DFT results

[r²SCAN] InCoCa (space group Pnma, No. 62): Poisson's ratio (Voigt–Reuss–Hill average) = 0.333, isotropic aggregate V_P = 4.180 km s⁻¹, polycrystalline shear wave velocity = 2.092 km s⁻¹, θ_D from elastic constants = 254.7 K
[PBEsol] Ni2ZrSi2 (space group I4/mmm, No. 139): a-axis length = 3.733 Å, cell length c = 9.631 Å, calculated density = 6.552 g/cm³, average nearest-neighbour interatomic distance = 2.374 Å [experimental value: a = 3.75, c = 9.68 Å (diffraction)]
[PET-MAD-S 1.6 (machine-learned potential)] Al3Cu2CoTaScLi (space group Pm, No. 6): cell volume per atom = 15.0 Å3/atom
[PBEsol] Ga4Al3InAs6Sb2 (space group Cm), +2.4% uniaxial strain along [100], other dimensions held: energy relative to the unstrained structure = 4.900 meV per atom, uniaxial stress (tension positive) = 2.660 GPa
[HSE06] RbPbCl3 (space group I4/mcm): cell volume per atom = 34.7 Å3/atom
[r²SCAN] USrBa2O6 (space group Fm-3m, No. 225): computed VBM–CBM gap = 2.52 eV
[rVV10] C11H8BrN3O (space group P-1, No. 2), at 3 GPa: computed VBM–CBM gap = 1.86 eV
[TM] GaHf2N (space group R3m, No. 160), lattice parameters set to Hf2AlN values: computed VBM–CBM gap = 0.00 eV
[mTASK] MgZnBiSbN4 (space group Pc): strong optical absorption onset E_onset at 10 μm⁻¹ = 2.443 eV, 589 nm reflectivity = 24.97 %, 589 nm refractive index = 2.998, extinction coefficient k at 589 nm = 0.002, 193 nm refractive index = 2.138, extinction coefficient k at 193 nm = 1.259
[SOGGA] Pb2Cd2SeTe3 (space group Amm2, No. 38): effective mass of electrons = 0.27 m_0
[r²SCAN] PdIr3 (space group Pmmn, No. 59): D(E) averaged from about 0.2 eV below to about 0.2 eV above E_F = 1.438 states/eV per atom, G_Hill = 106.6 GPa, VRH-averaged elastic modulus E = 287.9 GPa, Poisson's ratio (Voigt–Reuss–Hill average) = 0.350, isotropic aggregate V_P = 4.840 km s⁻¹, polycrystalline shear wave velocity = 2.327 km s⁻¹
[EV93] InTi (space group P4/mmm, No. 123): computed VBM–CBM gap = 0.00 eV
[MACE-MPA-0 (machine-learned potential)] CrW4TaN6 (space group P-6m2, No. 187): softest optical mode frequency at q = 0 (negative if unstable) = 50.41 cm-1
[r²SCAN] Ta2Sr3O8 (space group R-3m, No. 166) (remark: doubtful): harmonic average of the effective mass of holes over crystal directions = 2.235 m_0
[GW (G0W0 from r2SCAN)] ordered SnSe0.5Te0.5, freestanding sheet, in-plane ε_xx = ε_yy = -1%: computed minimum direct energy gap = 1.537 eV
[PBEsol] PbNiK2O4 (space group P2/m, No. 10), treated as non-magnetic: cell volume per atom = 13.9 Å3/atom
[rev-vdW-DF2+SOC] TaMo2 (space group Fd-3m): D(E) averaged from about 0.2 eV below to about 0.2 eV above E_F = 1.086 states/eV per atom
[HSE06@PBE] ZrHfO2Se2 (space group Pmm2, No. 25), at 8 GPa: computed VBM–CBM gap = 1.76 eV
[HSE06] Cs3YF6 (space group Fm-3m) (remark: doubtful): harmonic average of the effective mass of holes over crystal directions = 1.247 m_0
[rVV10] C4Cl4S3 (space group P-1, No. 2), at 1 GPa: effective mass of electrons = 1.64 m_0
[PBEsol] NbBaP2O8 (space group P-3m1, No. 164), [0001]–[1-100] shear strain: +1.12% (remark: doubtful: a missing or small moment may come from starting with too little spin, or none): D(E) averaged from about 0.4 eV below to about 0.4 eV above E_F = 0.361 states/eV per atom
[PBEsol] L12 Pd3Cr, under biaxial strain of +0.8% in the (001) plane: D(E) averaged from about 0.4 eV below to about 0.4 eV above E_F = 1.159 states/eV per atom, largest local spin magnetic moment μ_spin = 3.035 μ_B, energy relative to the unstrained structure = 1.092 meV per atom, mean in-plane stress (negative in compression) = 1.529 GPa
[rVV10] Rh4Au2Ni5 (space group P-1): D(E) averaged from about 0.4 eV below to about 0.4 eV above E_F = 1.582 states/eV per atom, spin polarization P close to the Fermi level = -17.19 %, largest local spin magnetic moment μ_spin = 0.495 μ_B
[AM05] antiperovskite InLa3N (remark: without LO-TO splitting): maximum zone-center phonon frequency (no LO-TO splitting) = 313 cm-1
[PBEsol+DMFT] Fe5B2Si (space group I4/mcm, No. 140), at 6 GPa: computed VBM–CBM gap = 0.00 eV [experimental value: Fe5B2Si (I4/mcm) at ambient pressure: band gap 0 eV (metallic, no gap)]
[PET-MAD-S 1.6 (machine-learned potential)] SrAs2Se3S (space group P1, No. 1), ordering with P1 symmetry, 54% of pairs unlike: cell volume per atom = 29.1 Å3/atom
[EAM (force field)] Pd6CoFe5 (space group Immm, No. 71): softest optical mode frequency at q = 0 (negative if unstable) = 84.70 cm-1
[HSE06] Sn2HfSrO6 (space group F-43m, No. 216) (remark: doubtful): effective mass of electrons = 0.35 m_0
[PET-OMAD-S (machine-learned potential)] Ga2CdZnCu2S6 (space group P1, No. 1): cell volume per atom = 19.4 Å3/atom
[HSE06] ZrBaS4 (space group C2/c, No. 15): computed minimum direct energy gap = 2.918 eV, harmonic average of the effective mass of holes over crystal directions = 1.163 m_0
[rev-vdW-DF2] PbSnSeTe (space group P4/nmm, No. 129), under biaxial strain of -0.75% in the (001) plane: a-axis length = 4.393 Å, cell length c = 12.57 Å, calculated density = 7.291 g/cm³, average nearest-neighbour interatomic distance = 3.032 Å, shortest Pb–X distance (X in the first shell) = 3.108 Å, longest Pb bond length in the first coordination shell = 3.221 Å
[HSE06+D3(BJ)] C22H15I2O6P (space group P1, No. 1) (remark: doubtful): effective mass of electrons = 3.76 m_0